| Crystal | Symmetry | System | Method | Remark | Result | measured |
|---|---|---|---|---|---|---|
| NaH | Fm-3m | +2% biaxial strain in the (001) plane | PET-OMat-S (machine-learned potential) | without LO-TO splitting | ω$_{max}$(Γ) 541 cm⁻¹ | unstrained NaH (Fm-3m): highest zone-centre phonon = 500.3 cm⁻¹ (powder, zone-centre TO phonon) |
| rhombohedral perovskite NbKO$_{3}$ | - | uniaxial strain ∥ [11$\bar{2}$0]: +1% | HSE06@PBE | - | computed E$_{g}$ 3.93 eV | - |
| SnPb$_{2}$S$_{3}$ | P$\bar{3}$m1 | - | DFT (PBEsol) | doubtful | arithmetic mean of the Voigt and Reuss shear moduli 33.57 GPa; VRH-averaged elastic modulus E 85.01 GPa; C11 103.0 GPa; C12 31.20 GPa; C13 47.38 GPa; C33 87.54 GPa | - |
| NiPd$_{2}$Ge$_{2}$Si | P$\bar{4}$m2 | -3.6% biaxial strain in (001), no Poisson relaxation | SevenNet-l3i5 (machine-learned potential) | - | E$_{strain}$ 46.21 meV atom⁻¹; average in-plane normal stress (+ tensile, − compressive) -14.85 GPa | - |
| Hf1 O6 Sn1 Zn2 | R3, rhombohedral | - | revPBE | doubtful: it includes the strain energy of another functional's geometry | formation energy from the elements -1.91 eV atom⁻¹ | - |
| B$_{4}$N$_{3}$P | Amm2 | - | vdW-DF2 | without LO-TO splitting | ω$_{max}$(Γ) 1088 cm⁻¹ | - |
| HfMoO5 | Pmn21 | at 6 GPa | DFT (PBEsol) | - | unit cell dimension a 3.781 Å; b 3.870 Å; c 12.99 Å; mass density 6.192 g/cm3; mean nearest-neighbour distance 1.866 Å; smallest first-neighbour distance of oxygen 1.729 Å | - |
| MnLi$_{5}$O$_{4}$ | Aea2 | - | PBE+U | - | cell volume per atom 10.0 Å^3/atom | - |